DFT results

With PET-OMat-S (machine-learned potential), we obtain for Co2PdPtNi8 in C2/m a cell volume per atom of 11.6 Å³ per atom. With PBEsol, we obtain for orthorhombic MgCd2HgS4 in Amm2 a cell volume per atom of 24.3 Å³ per atom. Calculations on tetragonal InGa3P2Sb2 in P-4m2 (-1% (001) biaxial strain) with HSE06 (remark: without LO-TO splitting) yield a maximum zone-center phonon frequency (no LO-TO splitting) of 338 cm-1. With LDA, we obtain for rhombohedral Al5P3As2 in R3m a cell volume per atom of 20.9 Å³ per atom. Calculations on tetragonal Co2HfSi2 in I4/mmm (-1% (110) biaxial strain) with PET-OMat-S (machine-learned potential) (remark: without LO-TO splitting) yield a maximum zone-center phonon frequency (no LO-TO splitting) of 528 cm-1. With PET-OMAD-S (machine-learned potential), we obtain for half-Heusler YPtSb a cell volume per atom of 23.2 Å³ per atom. Measurements on it find a volume of 23.05 Å³/atom (diffraction). Calculations on tetragonal MgCdPbZnSe4 in I-4 with WC yield a ΔH_f of -0.65 eV atom⁻¹. With PBEsol, we obtain for monoclinic Na2Ga2Se3Te in C2 a bulk modulus of 27 GPa. Calculations on Cs3KAuI2Cl in Pm with SevenNet-l3i5 (machine-learned potential) (remark: without LO-TO splitting) yield a maximum zone-center phonon frequency (no LO-TO splitting) of 104 cm-1. Calculations on tetragonal RuSn2 in I4/mcm with PBEsol+DMFT yield a largest local d moment surviving at long times in the paramagnet of 0.120 Bohr magnetons, an instantaneous d-shell moment (maximum over sites) of 1.453 Bohr magnetons and a m*/m_band of 1.136. With SCAN+rVV10, we obtain for tetragonal Rb2TeO4 in I-42m an electron effective mass m* of 0.75 m_0. Calculations on α-SnS in Pnma (-0.75% (001) biaxial strain) with PBEsol (remark: doubtful: it relaxed to a cell whose proportions differ from the given one's by over 8%) yield a cell volume per atom of 23.2 Å³ per atom. In the lab, unstrained SnS (Pnma) shows a volume of 24.54 Å³/atom (diffraction).